{"compound": "Cd4HgTe5", "space_group": "R3m", "system": "pressurized to 8 GPa", "method": "GGA-PBEsol", "remark": "without LO-TO splitting", "highest zone-center phonon frequency [cm⁻¹]": 190}
{"compound": "BaSe", "space_group": "P63/mmc", "method": "r²SCAN", "remark": "without LO-TO splitting", "highest zone-center phonon frequency [cm⁻¹]": 153, "lab value": "BaSe (Fm-3m): highest zone-centre phonon 100 cm⁻¹ (infrared reflection TO mode)"}
{"compound": "CsHO", "space_group": "Cmc21", "system": "+3% biaxial strain in the (001) plane, other dimensions held", "method": "LDA", "remark": "without LO-TO splitting", "highest zone-center phonon frequency [cm⁻¹]": 2946}
{"compound": "GaIn4P4Sb", "space_group": "R3m", "method": "GFN1-xTB (tight binding)", "remark": "without LO-TO splitting", "highest zone-center phonon frequency [cm⁻¹]": 359}
{"compound": "alpha-O", "space_group": "C2/m", "method": "r²SCAN+D3(BJ)", "remark": "without LO-TO splitting", "highest zone-center phonon frequency [cm⁻¹]": 1612}
{"compound": "HfO8TiZr2", "space_group": "Pm", "system": "(001) plane strained biaxially by +3%, remaining dimensions unchanged", "method": "r²SCAN", "remark": "without LO-TO splitting", "highest zone-center phonon frequency [cm⁻¹]": 890}
{"compound": "FeRuScTi", "space_group": "F-43m", "method": "GGA-PBEsol", "remark": "without LO-TO splitting", "highest zone-center phonon frequency [cm⁻¹]": 288}
{"compound": "CuTl3Sb2Te2", "space_group": "P-4m2", "system": "on the lattice of CuIn3Sb2Te2", "method": "r²SCAN", "remark": "without LO-TO splitting", "highest zone-center phonon frequency [cm⁻¹]": 168}
{"compound": "I4MgNb", "space_group": "R-3m", "system": "at the lattice parameters of MgVI4", "method": "rVV10", "remark": "without LO-TO splitting", "highest zone-center phonon frequency [cm⁻¹]": 267}
{"compound": "Ba4SSe3", "space_group": "Pmmm", "method": "r²SCAN", "remark": "without LO-TO splitting", "highest zone-center phonon frequency [cm⁻¹]": 184}
{"compound": "CaSe4TeZn4", "space_group": "Imm2", "system": "[100]–[010] shear strain: +1.5%", "method": "GGA-PBEsol", "remark": "without LO-TO splitting", "highest zone-center phonon frequency [cm⁻¹]": 273}
{"compound": "GeS2", "space_group": "P3121", "method": "HISS", "remark": "without LO-TO splitting", "highest zone-center phonon frequency [cm⁻¹]": 442}
{"compound": "BrHHfTe", "space_group": "R3m", "method": "rev-vdW-DF2", "remark": "without LO-TO splitting", "highest zone-center phonon frequency [cm⁻¹]": 1011}
{"compound": "NTi", "space_group": "P-6m2", "system": "at the lattice parameters of MoN", "method": "LDA", "remark": "without LO-TO splitting", "highest zone-center phonon frequency [cm⁻¹]": 452}
{"compound": "Sb3Se2", "space_group": "R-3m", "method": "HSE06", "remark": "without LO-TO splitting", "highest zone-center phonon frequency [cm⁻¹]": 188}
{"compound": "CuO3Ta", "space_group": "R-3", "method": "MACE-MPA-0 (machine-learned potential)", "remark": "without LO-TO splitting", "highest zone-center phonon frequency [cm⁻¹]": 700}